When Ca1 Cu1 O2 (No. 63) is calculated with r2SCAN, the volume is 12.5 Å³/atom.
We ran r²SCAN+rVV10 on Cs1 F7 Sc2 (No. 63) and found that its volume is 18.1 Å³/atom.
When C7 Ir3 Mn2 N7 (No. 8) is calculated with r2SCAN, the crystal density is 5.48 g/cm3, the E_coh is 5.87 eV per atom and the density of states at the Fermi level is 0.223 per eV per atom.
When Re3 Ta1 (No. 223) is calculated with PBE, the E_form is 0.10 eV per atom.
We ran r²SCAN+rVV10 on Cd1 P4 Si4 Te1 (No. 11) and found that its crystal density is 3.29 g/cm3, its energy relative to competing phases is 41 meV per atom and its E_coh is 3.93 eV per atom.
We ran PBE on CsCl-type GdAu and found that its magnetic moment is 0.00 μ_B/atom.
When Ca3 La1 Sb3 (No. 161) is calculated with PBEsol, the volume is 30.2 Å³/atom.
We ran PBEsol on B6 Co8 Ni13 Sc2 (No. 225) and found that its volume is 9.8 Å³/atom.
We ran r²SCAN+U on BaErFe4O7 (C2) (remark: 4f moments left out) and found that its maximum on-site magnetic moment is 3.54 μB, its net magnetization is 0.00 T and its energy change from FM to the most stable non-FM ordering is -46 meV per magnetic atom.
When H1 O3 U1 (No. 33) is calculated with r²SCAN+rVV10, the E_form is -2.73 eV per atom.
When Cd1 Ce2 N2 Se2 (No. 137) is calculated with r²SCAN+rVV10, the magnetic moment is 0.00 μ_B/atom.
When Cl9 Cu2 K1 Mo2 (No. 155) is calculated with r2SCAN, the maximum on-site magnetic moment is 1.74 μB and the net magnetization is 0.00 T.
When Bi1 Ir1 S1 (No. 29) (nonmagnetic calculation) is calculated with r²SCAN+rVV10, the crystal density is 12.26 g/cm3 and the E_coh is 4.75 eV per atom. In the lab, Bi1 Ir1 S1 (pyrite type, P213) shows a density of 12.41 g/cm³ (298 K, ordered, X-ray density).
When P1 Se1 Y1 Zn1 (No. 186) is calculated with r²SCAN+rVV10, the magnetic moment is 0.00 μ_B/atom.
When Gd3AlO6 (Cmc21) is calculated with r2SCAN, the E_form is -3.64 eV per atom.
We ran r2SCAN on wurtzite chromium nitride and found that its volume is 10.8 Å³/atom. Experimentally, CrN (Fm-3m) has a volume of 8.92 Å³/atom (diffraction).